Au7GeSi in P3m1, #156 / PBE / ρ_calc 15.17 g/cm^3 / mean NN distance 2.706 Å / cell parameter a 4.726 Å / length of lattice vector c 8.373 Å / mean first-shell distance ⟨R⟩ for the Au site 2.967 Å
LiNaO in I4/mmm, #139 / PBE / ρ_calc 1.723 g/cm^3 / mean NN distance 2.030 Å / cell parameter a 9.721 Å / length of lattice vector c 3.748 Å / average Na-site bond length (2 nearest neighbors) 2.180 Å
TiNbRu2 in P4/mmm / PBEsol / ρ_calc 9.645 g/cm^3 / mean NN distance 2.652 Å / cell parameter a 3.058 Å / length of lattice vector c 6.314 Å / average Nb-site bond length (14 nearest neighbors) 2.885 Å
Mn3CuN in P-4m2, #115 / PBEsol / ρ_calc 7.624 g/cm^3 / mean NN distance 2.013 Å / cell parameter a 3.779 Å / length of lattice vector c 7.394 Å / average Cu-site bond length (12 nearest neighbors) 2.653 Å
cubic PbTiO3 in Pm-3m, #221 / PBEsol / ρ_calc 8.346 g/cm^3 / mean NN distance 2.123 Å / cell parameter a 3.921 Å / average Pb-site bond length (12 nearest neighbors) 2.773 Å; vs measured: a = 3.97 Å (cubic); PbTiO3 (P4mm): density = 7.9 g/cm³ (single crystal)
RbAlO2 in Fd-3m, #227, (110) in-plane biaxial strain of +3% / PBE / ρ_calc 3.443 g/cm^3 / mean NN distance 2.168 Å / shortest Al–neighbor distance in the first coordination shell 1.764 Å / longest Al–neighbour distance in the first coordination sphere 1.801 Å / (110) out-of-plane strain -1.695 %
CoPS3 in C2/m / rev-vdW-DF2 / ρ_calc 3.568 g/cm^3 / mean NN distance 2.159 Å / cell parameter a 5.790 Å / cell length b 9.996 Å / length of lattice vector c 6.281 Å / lattice angle β of the conventional cell 107.6 °; vs measured: a = 5.901 Å (on the paper's own axes)
MgCr4S6 in R-3, #148 / PBEsol / ρ_calc 4.265 g/cm^3 / mean NN distance 2.352 Å / cell parameter a 5.877 Å / length of lattice vector c 16.58 Å / average Cr-site bond length (6 nearest neighbors) 2.387 Å
CdPbS2 in R3m, #160 / PBE / ρ_calc 5.174 g/cm^3 / mean NN distance 2.645 Å / cell parameter a 4.259 Å / length of lattice vector c 23.52 Å / average Pb-site bond length (4 nearest neighbors) 2.872 Å
Cd2Cu3S3Se2 in R3m, #160 / PBEsol / ρ_calc 5.288 g/cm^3 / mean NN distance 2.341 Å / cell parameter a 3.881 Å / length of lattice vector c 48.36 Å / average Cu-site bond length (4 nearest neighbors) 2.326 Å
GaLuO3 in R3, #146 / PBEsol / ρ_calc 8.184 g/cm^3 / mean NN distance 2.013 Å; vs measured: GaLuO3 (phase not stated): density = 8.8 g/cm³
Ge3N4 in I-43d, #220, -2.4% uniaxial strain parallel to [110] / PBEsol / ρ_calc 5.818 g/cm^3 / mean NN distance 1.840 Å / shortest N–neighbor distance in the first coordination shell 1.836 Å / longest N–neighbour distance in the first coordination sphere 1.849 Å / mean transverse normal strain 0.661 %; vs measured: unstrained Ge3N4 (rhombohedral, R-3): density = 5.25 g/cm³ (pycnometry)
ScSn3Si4 in Pm-3m / PBE / ρ_calc 4.776 g/cm^3 / mean NN distance 2.815 Å / cell parameter a 5.630 Å / average Si-site bond length (6 nearest neighbors) 2.815 Å
Na2InAlCl6 in P4/mmm, #123 / PBEsol / ρ_calc 2.404 g/cm^3 / mean NN distance 2.682 Å / cell parameter a 5.223 Å / length of lattice vector c 10.14 Å / average In-site bond length (6 nearest neighbors) 2.673 Å
TaNbP2 in P1, #1 / PBE / ρ_calc 8.742 g/cm^3 / mean NN distance 2.538 Å / cell parameter a 4.724 Å / cell length b 6.185 Å / length of lattice vector c 7.467 Å
HfZrSi2Se8 in I-4m2, #119 / PBEsol / ρ_calc 5.468 g/cm^3 / mean NN distance 2.351 Å / cell parameter a 8.623 Å / length of lattice vector c 7.823 Å / mean first-shell distance ⟨R⟩ for the Se site 2.272 Å
AlBAs2 in Amm2, #38 / PBE+D3(BJ) / ρ_calc 3.748 g/cm^3 / mean NN distance 2.081 Å / cell parameter a 6.910 Å / cell length b 3.647 Å / length of lattice vector c 19.79 Å / mean first-shell distance ⟨R⟩ for the As site 2.076 Å
Ca2ScNbO6 in P4/mmm, #123 / r2SCAN / ρ_calc 4.037 g/cm^3 / mean NN distance 2.107 Å / cell parameter a 4.004 Å / length of lattice vector c 8.059 Å / average Ca-site bond length (12 nearest neighbors) 2.852 Å
SnReTe4 in P2/m, #10 / r2SCAN / ρ_calc 7.753 g/cm^3 / mean NN distance 2.729 Å / cell parameter a 6.297 Å / cell length b 3.657 Å / length of lattice vector c 7.614 Å / lattice angle β of the conventional cell 95.21 °
cubic CaVO3 in Pm-3m, #221 / PBE / ρ_calc 4.194 g/cm^3 / mean NN distance 2.059 Å / cell parameter a 3.804 Å / average V-site bond length (6 nearest neighbors) 1.902 Å; vs measured: a = 3.76 Å (cubic perovskite); CaVO3 (perovskite type, Pnma): density = 4.291 g/cm³ (X-ray cell volume)
Ga4PAs3 in I-42m / r2SCAN / ρ_calc 5.027 g/cm^3 / mean NN distance 2.402 Å / cell parameter a 5.610 Å / length of lattice vector c 11.22 Å / average Ga-site bond length (4 nearest neighbors) 2.430 Å
ScAuAl in F-43m, #216 / PBE / ρ_calc 7.020 g/cm^3 / mean NN distance 2.744 Å / cell parameter a 6.337 Å / average Sc-site bond length (4 nearest neighbors) 2.744 Å
InVCSn in P3m1, #156 / PBE / ρ_calc 6.107 g/cm^3 / mean NN distance 2.163 Å / cell parameter a 3.501 Å / length of lattice vector c 7.593 Å / average In-site bond length (3 nearest neighbors) 2.194 Å
BiAsSe4 in Cm, #8 / PBE / ρ_calc 5.903 g/cm^3 / mean NN distance 2.599 Å / cell parameter a 11.55 Å / cell length b 3.822 Å / length of lattice vector c 7.678 Å / lattice angle β of the conventional cell 95.25 °
ZrSi2 in Fddd / PBEsol / ρ_calc 5.029 g/cm^3 / mean NN distance 2.644 Å / cell parameter a 5.068 Å / cell length b 8.608 Å / length of lattice vector c 8.925 Å / average Zr-site bond length (10 nearest neighbors) 2.816 Å; vs measured: ZrSi2 (C49, Cmcm): density = 4.9 g/cm³ (x-ray)
TiSiN in I-4m2 / PBE / ρ_calc 4.360 g/cm^3 / mean NN distance 1.919 Å / cell parameter a 4.435 Å / length of lattice vector c 6.967 Å / average Si-site bond length (3 nearest neighbors) 2.099 Å
Y3V3Tl2C2 in P-4m2, #115 / PBE (remark: doubtful) / ρ_calc 7.504 g/cm^3 / mean NN distance 2.393 Å / cell parameter a 4.606 Å / length of lattice vector c 8.891 Å / average Y-site bond length (2 nearest neighbors) 2.351 Å
TaLi2 in Cmmm, #65 / PBEsol / ρ_calc 6.094 g/cm^3 / mean NN distance 2.686 Å / cell parameter a 2.788 Å / cell length b 14.77 Å / length of lattice vector c 5.156 Å / average Li-site bond length (12 nearest neighbors) 2.982 Å
LiAu3 in I4/mmm, #139 / r2SCAN / ρ_calc 15.10 g/cm^3 / mean NN distance 2.809 Å / cell parameter a 3.972 Å / length of lattice vector c 8.332 Å / average Au-site bond length (12 nearest neighbors) 2.855 Å
GaIn2N2As in P3m1, #156 / LDA / ρ_calc 6.511 g/cm^3 / mean NN distance 2.109 Å / cell parameter a 3.626 Å / length of lattice vector c 9.008 Å / average N-site bond length (4 nearest neighbors) 2.150 Å
ilmenite CdSnO3 / PBE / ρ_calc 6.850 g/cm^3 / mean NN distance 2.115 Å / cell parameter a 5.546 Å / length of lattice vector c 15.24 Å / average Cd-site bond length (6 nearest neighbors) 2.380 Å; vs measured: a = 5.453, c = 14.96 Å (ilmenite, 298 K); CdSnO3 (perovskite type, Pnma): density = 7.615 g/cm³ (X-ray cell volume)
Cd6P3As in R-3m, #166 / PBEsol / ρ_calc 5.869 g/cm^3 / mean NN distance 2.664 Å / cell parameter a 8.856 Å / length of lattice vector c 10.53 Å / average Cd-site bond length (8 nearest neighbors) 2.895 Å